| crystal | symmetry | experiment | method | atomic volume [Å3/atom] |
|---|---|---|---|---|
| Au2IrO3 | Pm | - | DFT-r2SCAN | 14 |
| AgBiF4 | I41/amd | - | DFT-r2SCAN | 15 |
| BaSrRuNbO$_6$ | P6$_3$/mmc | - | DFT-r2SCAN | 13 |
| CoPd$_2$TlH | Pmmm | - | DFT-r2SCAN | 13 |
| DyVO4 | I41/a | DyVO4 (I41/amd): volume 13.42 Å³/atom (diffraction) | DFT-r2SCAN | 12 |
| Ga$_3$C | C2 | - | DFT-r2SCAN | 17 |
| CuTiS$_2$ | Fdd2 | - | r²SCAN+rVV10 | 16 |
| ZnSc$_2$CrO$_6$ | P1 | - | r²SCAN+U | 11 |
| Sr$_7$Ga$_4$TiTa$_4$O$_{24}$ | R3 | - | DFT-r2SCAN | 12 |
| Ca$_2$LaAgFe$_4$O$_{12}$ | R32 | - | DFT-r2SCAN | 11 |
| AgAuF2 | C2/m | - | r²SCAN+rVV10 | 15 |
| BaCuGaP$_2$ | P2$_1$/c | - | DFT-r2SCAN | 21 |